DFT results

Lu4SO5 (C2, no. 5) was studied in GGA-PBEsol, where its compression modulus equals 115 GPa.

HgMg3S2Te2 (P1) was studied in GGA-PBEsol, where its lattice parameter a equals 4.298 Å, its b equals 7.374 Å, its c lattice constant equals 7.485 Å, its density equals 4.402 g/cm³, its mean NN distance equals 2.554 Å and its mean Mg–neighbor distance (4 nearest neighbors) equals 2.615 Å.

Ga5AlN6 (Cm, no. 8) was studied in GGA-PBEsol, where its calculated widest band gap in the vicinity of the Fermi level equals 2.225 eV and its calculated highest occupied to lowest unoccupied eigenvalue gap equals 2.225 eV.

Within GGA-PBEsol, a FeSi-type RhGe(0 0 1) slab (9.7 Å film) is found to have a DOS within ~0.2 eV of EF of 0.532 states/eV per atom.

sinoite (Si2N2O) was studied in DFT-LDA, where its lattice parameter a equals 8.887 Å, its b equals 5.495 Å, its c lattice constant equals 4.844 Å, its density equals 2.813 g/cm³, its mean NN distance equals 1.662 Å and its shortest interatomic contact equals 1.625 Å. In experiments on it, a = 8.891, b = 5.478, c = 4.83 Å (diffraction, on the paper's own axes) and the density is 2.84 g/cm³ (sinoite, calculated from X-ray cell).

The neutral V_Ni defect in CdNiO2 (R-3m, no. 166) (32-atom cell) was studied in DFT-LDA (remark: doubtful: the moment doesn't fit the electron count, so bands are partly filled on this k-mesh), where its calculated highest occupied to lowest unoccupied eigenvalue gap equals 0.000 eV.

Within GGA-PBE, the (001) surface of rock-salt PbSe (Fm-3m) (12.4 Å film) is found to have a γ_surf of 0.15 J/m^2.

Within GGA-PBEsol, FeB-type TiSi (Pnma, no. 62) is found to have a volume of 14.5 Å³ per atom.

Within WC, SnGeSi10 (Pm, no. 6) (remark: doubtful: it includes the strain energy of another functional's geometry) is found to have a ΔE_mix vs. P21/m GeSi5 and P21/m SnSi5 of 3.855 meV atom⁻¹.

a CdHgTe2(11-20) slab (P3m1, no. 156) (6.9 Å film) was studied in r²SCAN, where its γ_surf equals 0.19 J/m^2.

Within GGA-PBE, CsMnSb (P4/nmm) is found to have a largest local magnetic moment (spin contribution) of 4.459 Bohr magnetons. As measured, CsMnSb (P4/nmm) has an ordered moment of 4.31 μB (for Mn, at 10 K, by neutron diffraction).

Within PET-OMat-S+D3(BJ) (machine-learned potential), a sheet of rhombohedral Bi2Se3 (R-3m) (1 layer) is found to have an enthalpy of formation of -0.33 eV atom⁻¹.

Within GGA-PBEsol, a (111) film of LaAc3 (about 9 Å thick) is found to have a DOS within ~0.2 eV of EF of 1.921 states/eV per atom.

The (010) surface of In3Al2GaN6 (Cm) (10.0 Å film) was studied in PBE+D3, where its electron affinity χ equals 4.34 eV.

Within HSE06@PBE, a sheet of r-BN (R3m) (4 layers) is found to have a calculated lowest direct bandgap of 5.646 eV. In experiments on BN (hexagonal (layered), P63/mmc), the smallest direct gap is 6.42 eV (film, 300 K, photocurrent excitation spectroscopy).

Within GGA-PBEsol, Ge2Sb2Te5 (Cm, no. 8) is found to have a volume of 29.9 Å³ per atom.